When HfVB4 (hafnium vanadium boride) (Immm) is calculated with PET-OMAD-S (machine-learned potential), the V/N is 8.8 Å³ per atom.
We ran r²SCAN on PtAgCu2 intermetallic (Pmm2) and found that its V/N is 14.0 Å³ per atom.
Experiment gives PdSn4 (Ccce) a volume of 23.55 Å³/atom (diffraction). We ran PET-OMat-S (machine-learned potential) on PdSn4 intermetallic (Ccce) and found that its V/N is 24.9 Å³ per atom.
When ordered SnS0.5Se1.5 (Pc) is calculated with r2SCAN+D3(BJ), the V/N is 25.5 Å³ per atom.
When K2BiNbO6 (potassium bismuth niobium oxide) (Fm-3m) is calculated with r²SCAN, the V/N is 13.6 Å³ per atom.
We ran PBE+D3(BJ) on LaY3Ge2I4 (Pm) and found that its V/N is 32.9 Å³ per atom.
Measurements on InGaO3 (P63/mmc) find a volume of 11.42 Å³/atom (diffraction). We ran PBEsol on beta-InGaO3 and found that its V/N is 12.4 Å³ per atom.
We ran LDA on ordered CdAl1.5In0.5O4 (R-3m) and found that its V/N is 11.0 Å³ per atom.